Computed values

formula, symmetry, system, method, remark, result, experimental value
TaCo2, #227, -, optPBE-vdW, -, net moment 0.2 μB per atom, -
ZrTaAu8, #65, -, MACE-MPA-0 (machine-learned potential), -, volume 18 Å³ per atom, -
InAlPSb, P21/m, -, HSE12s, -, volume 23 Å³ per atom, -
CaZrN2, #166, constrained to the SrZrN2 lattice, LDA, -, lowest optical phonon at the zone centre (negative if imaginary) 68.06 cm⁻¹, -
ordered Ta4CoAl0.5Ga0.5, #89, -1% biaxial strain parallel to (001), PET-OMat-S (machine-learned potential), -, "energy relative to the unstrained cell 3.456 meV/atom; mean in-plane stress, positive in tension -3.463 GPa", -
monosilane, #217, -1.6% biaxial strain parallel to (111), r2SCAN+D3(BJ), doubtful: two programs disagree under rVV10, volume 13 Å³ per atom, -
Mn3Fe7Co2Pd2, P4mm, on the lattice of Mn3Fe7Pt2Pd2, PBEsol, -, calculated band gap 0.0 eV, -
CdSnBi2, #225, at 3 GPa, PET-MAD-S 1.6 (machine-learned potential), -, volume 27 Å³ per atom, -
IrIn2, #70, -, vdW-DF3-opt1, -, density of states within about 0.4 eV of the Fermi level 0.536 states/eV per atom, -
C14H10Al2Cl4O4, P-1, -, rVV10, -, volume 13 Å³ per atom, "volume 13.42 Å³/atom (100 K, diffraction)"
Cs2UBr6, Fm-3m, -, HSE06, -, volume 41 Å³ per atom, -
ordered Sn0.1Ge0.3Si0.6, #44, [001]–[010] shear strain: +0.75%, r²SCAN, -, energy relative to the unstrained cell 0.264 meV/atom; shear stress 0.514 GPa, -